According to r2SCAN, Pb2SeTe [#99] has a volume of 32.7 Å³ per atom.

At the r2SCAN level, stannic oxide (SnO2) [#180] shows a calculated band gap of 2.35 eV. Measurements on SnO2 (P42/mnm) find a band gap of 3.6 eV (300 K, optical).

At the MACE-MPA-0 (machine-learned potential) level, GeSi5C5Sn [#156] shows a bulk modulus of 143 GPa.

According to PBE, scandium(III) selenide (Sc2Se3) [#62] has a calculated smallest direct gap of 0.236 eV. When Sc2Se3 (Fddd) is measured, the band gap is 2.13 eV.

At the SevenNet-l3i5 (machine-learned potential) level, ZrZn2GeO6 [#146] shows a formation energy of -2.00 eV per atom.

According to PBE+D3(BJ), HfSSe [#156] has a lowest optical phonon at the zone centre (negative if imaginary) of 108.2 cm⁻¹.

According to PBE, Zn2MgO3 [#164] (at 12 GPa) (remark: without LO-TO splitting) has a highest zone-center phonon frequency of 587 cm⁻¹.

At the PBEsol level, CdAs2O6 [P-31m] (+2% biaxial strain in the (0001) plane) shows a static dielectric constant of 12.0.

At the PBE+D3(BJ) level, 1T-niobium ditelluride [#164] (biaxially strained by -3% in the (0001) plane) (remark: without LO-TO splitting) shows a highest zone-center phonon frequency of 270 cm⁻¹. In the lab, unstrained NbTe2 (monoclinic distorted 1T, C2/m) shows a highest zone-centre phonon of 254.1 cm⁻¹ (Raman spectroscopy).

According to PBEsol, NiCoRuSi6 [#156] (at 4.5 GPa) has a volume of 13.1 Å³ per atom.

At the mBJ level, Cd3Se2Te [#186] shows a calculated smallest direct gap of 1.367 eV.

At the rev-vdW-DF2 level, Ge4SSe3 [Pm] shows a hole mass (harmonic mean over directions) of 0.519 m_e.